First-principles data

HSE06 run on Rb2SrSnTe4 (I-42m) finished: volume = 40.2 A^3/atom
PBEsol run on monoclinic BeHg3S2Te2 (No. 8) finished: volume = 26.5 A^3/atom
PBEsol run on tetragonal Fe3Co3Pt (No. 107) finished: volume = 11.6 A^3/atom
r²SCAN run on monoclinic Cd4Hg2S3Te3 (No. 8) finished: volume = 30.3 A^3/atom
SevenNet-0 (machine-learned potential) run on tetragonal SrTiO3 finished: volume = 12.3 A^3/atom [experimental value: volume = 11.84 Å³/atom (diffraction)]
r²SCAN run on monoclinic Al4Ga2PN5 (No. 5) finished: volume = 10.0 A^3/atom
r²SCAN run on cubic K2Pt (No. 225) finished: volume = 35.8 A^3/atom
PET-OMat-S (machine-learned potential) run on hexagonal NdAgSn (No. 186) finished: volume = 25.7 A^3/atom